Calculated properties

[rev-vdW-DF2] ordered SnS0.75Se0.25 (space group Imm2, #44), uniaxial strain ∥ [100]: -2%: lattice constant a = 4.050 Å, lattice constant b = 8.377 Å, lattice constant c = 11.60 Å, density = 5.487 g/cm³, mean distance to the nearest neighbour = 2.643 Å, shortest distance from S to its first shell of neighbours = 2.609 Å
[PBE+U] potassium europium gold arsenide K3Eu2AuAs2 (space group P6_3/mmc, #194): lattice constant a = 5.454 Å, lattice constant c = 21.21 Å
[DFT-PBEsol] defect chalcopyrite CdAl2S4 (space group I-4), at 4 GPa: lattice constant a = 5.363 Å, lattice constant c = 9.912 Å, density = 3.432 g/cm³, mean distance to the nearest neighbour = 2.273 Å, shortest distance from S to its first shell of neighbours = 2.237 Å, longest distance from S to its first shell of neighbours = 2.481 Å; vs expt.: CdAl2S4 (I-4) at ambient pressure: a = 5.552, c = 10.103 Å (diffraction); CdAl2S4 (thiogallate, I-4) at ambient pressure: density 3.06 g/cm³
[DFT-PBEsol] ordered PbTi0.5Hf0.5O3 (space group Amm2, #38), at p = 6 GPa: lattice constant a = 3.979 Å, lattice constant b = 7.911 Å, lattice constant c = 8.069 Å, density = 9.633 g/cm³, mean distance to the nearest neighbour = 2.041 Å, shortest distance from O to its first shell of neighbours = 1.803 Å